Simulation summary

Cs₂TaCl₆ (cesium tantalum chloride) [No. 164] / r²SCAN / V/N: 30 Å³/atom [measured: Cs2TaCl6 (Fm-3m): volume 30.10 Å³/atom (200 K, diffraction)]
Ta₂Zn intermetallic [No. 69] / PBEsol / B0: 173 GPa
SrMgPt4Sn2 [R-3m], +1.5% uniaxial strain along [0001], other dimensions held / r²SCAN / average DOS within approximately ±0.2 eV of the Fermi level: 0.331 states/eV per atom / E(ε) − E(0): 1.394 meV per atom / σ_uniaxial (tensile > 0): 1.484 GPa
La₄Pd₃Rh intermetallic [No. 2], P1 site ordering, fraction of unlike pairs = 50% / HSE06 / calculated Eg: 0.0 eV
HgMg4S5 [I-4] / r²SCAN / a: 9.016 Å / c lattice constant: 5.709 Å / crystallographic density Dx: 3.279 g/cm³ / mean nearest-neighbor separation: 2.456 Å
La₂PtAs₂ (lanthanum platinum arsenide) [No. 194] / PET-OMAD-S (machine-learned potential) / B0: 87 GPa
TiZr₂Se₃Te₂S [No. 8] / r2SCAN+D3(BJ) / ⟨d⟩ from the Ti site to its 6 NNs: 2.655 Å
PbTl₂Se₂O₈ [No. 166] / HSE06 / calculated minimum direct energy gap: 5.119 eV / G_VRH: 7.03 GPa / Hill Young's modulus EH: 18.99 GPa / elastic stiffness constant C11: 39.46 GPa / elastic stiffness constant C12: 29.46 GPa / elastic stiffness constant C13: 10.54 GPa
CoRh₆Ag intermetallic [No. 123] / PET-OMat-S (machine-learned potential) (remark: not the ground state) / V/N: 14 Å³/atom
Nb₂Mn₃Au intermetallic [No. 194] / PBEsol / V/N: 14 Å³/atom
Cs₂YInI₆ (cesium yttrium indium iodide) [No. 123] / r²SCAN / E_f: -1.6 eV/atom
ordered Hg₀.₅Zn₀.₅S₀.₅Te₀.₅ [No. 160] / Stillinger-Weber (force field) / G_VRH: 23.78 GPa / Hill Young's modulus EH: 63.54 GPa / elastic stiffness constant C11: 99.62 GPa / elastic stiffness constant C12: 49.76 GPa / elastic stiffness constant C13: 45.21 GPa / elastic stiffness constant C33: 102.0 GPa
Mg3S2Te [Immm] / r2SCAN-L / harmonic average of the effective mass of holes over crystal directions: 0.459 m₀
C6H16Al2Cl4N2 [P-1] / HSE06+D3 / V/N: 11 Å³/atom
Ti₂ZrSe₅Te [No. 156], under biaxial strain of +3% in the (0001) plane / optPBE-vdW (remark: doubtful: the average over energy may be far from the value at the Fermi level itself, and can even change the other way) / average DOS within approximately ±0.2 eV of the Fermi level: 0.285 states/eV per atom
NaSbV₄O₁₂ [No. 2], under biaxial strain of +3% in the (001) plane / PBEsol / me*: 3.04 m₀
cesium silver bismuth bromide [No. 225], (001)-plane biaxial strain: +2.4%, cell clamped out of plane / PBEsol / mean electronic dielectric constant ε∞: 5.211 / orientationally averaged refractive index in the long-wavelength limit: 2.283 / ne − no: 0.049
CZTS [No. 40], uniaxial strain ∥ [100]: +2.4% / r²SCAN / a: 7.852 Å / b lattice parameter: 7.711 Å / c lattice constant: 10.63 Å / crystallographic density Dx: 4.535 g/cm³ / mean nearest-neighbor separation: 2.307 Å / minimum first-shell distance around S: 2.239 Å [measured: unstrained Cu2ZnSnS4 (kesterite, I-4): density 4.56 g/cm³]
La₃YSc₂O₉ (lanthanum yttrium scandium oxide) [No. 156], in the La₃YLu₂O₉ lattice / PBEsol / harmonic average of the effective mass of holes over crystal directions: 3.994 m₀
Ag₃Ru₄ intermetallic [No. 166] / TM / average DOS within approximately ±0.2 eV of the Fermi level: 0.990 states/eV per atom
ordered AgInS₁.₅Te₀.₂₅Se₀.₂₅ [No. 1] / SCAN0 / calculated Eg: 2.2 eV
C₅H₇N₁₁O₆ [No. 2], 4 GPa / HSE06+D3(BJ) / V/N: 9 Å³/atom [measured: C5H7N11O6 (P-1) at ambient pressure: volume 9.97 Å³/atom (150 K, diffraction)]
MgPbZn₂Te₄ (magnesium lead zinc telluride) [No. 38] / LAK (remark: doubtful: it includes the strain energy of another functional's geometry) / E_f: -0.5 eV/atom
TaPt₂Ni intermetallic [No. 139] / r²SCAN / V/N: 14 Å³/atom
ordered Mg₀.₅Cd₁.₅TaPd₉ [No. 107] / HSE06 / calculated Eg: 0.0 eV
Cu3Au-type PtNi₃, uniaxial strain ∥ [110]: +1.5% / MEAM (force field) / V/N: 12 Å³/atom
ordered Ga₀.₆Al₀.₄P₀.₈Sb₀.₂ [No. 44], under biaxial strain of +3% in the (001) plane / r²SCAN / V/N: 23 Å³/atom
zincblende aluminum nitride, 12 GPa / LDA / me*: 0.36 m₀
alpha-molybdenum diboride [No. 191], (11-20)-plane biaxial strain: +3%, cell clamped out of plane / WC / average DOS within approximately ±0.2 eV of the Fermi level: 0.534 states/eV per atom / average electron speed at the Fermi level: 5.994 10⁵ m/s / E(ε) − E(0): 33.65 meV per atom / mean in-plane stress σ∥ (positive = tensile): 19.45 GPa
BiSbTe [No. 129] / HSE06 (remark: doubtful: it includes the strain energy of another functional's geometry) / E_f: 0.1 eV/atom
Sc₆TeS₄ [No. 12] / HSE06 / V/N: 20 Å³/atom
Ta₄Ni₃ intermetallic [No. 191] / PBEsol / lowest zone-centre optic mode frequency (negative when imaginary): 94.98 cm-1